Calculated properties

- NbWS3Te in P3m1, -2% biaxial strain in the (0001) plane: PBE+D3(BJ) mean atomic volume 18.6 Å^3/atom
- zinc tin trioxide in Pnma: PBE+D3 mean atomic volume 11.5 Å^3/atom
- CsBrF6 in R-3, -0.75% uniaxial strain along [0001]: PET-OMat-S (machine-learned potential) mean atomic volume 19.5 Å^3/atom [experiment: unstrained CsBrF6 (R-3): volume = 17.48 Å³/atom (diffraction)]
- PtMn in P4/mmm: GGA-PBEsol mean atomic volume 13.9 Å^3/atom [experiment: volume = 13.79 Å³/atom (diffraction)]
- MgZnSn2O6 in R3, at 8 GPa: SevenNet-0 (machine-learned potential) mean atomic volume 11.2 Å^3/atom
- KLaRu2O6 in P4/mmm: GGA-PBE (remark: doubtful) mean atomic volume 12.5 Å^3/atom
- HfTa2TiO8 in Pm, at 8 GPa: MACE-MPA-0 (machine-learned potential) mean atomic volume 11.5 Å^3/atom
- CsCl-type nickel monoaluminide: PET-OMAD-S (machine-learned potential) mean atomic volume 11.7 Å^3/atom [experiment: volume = 11.96 Å³/atom (diffraction)]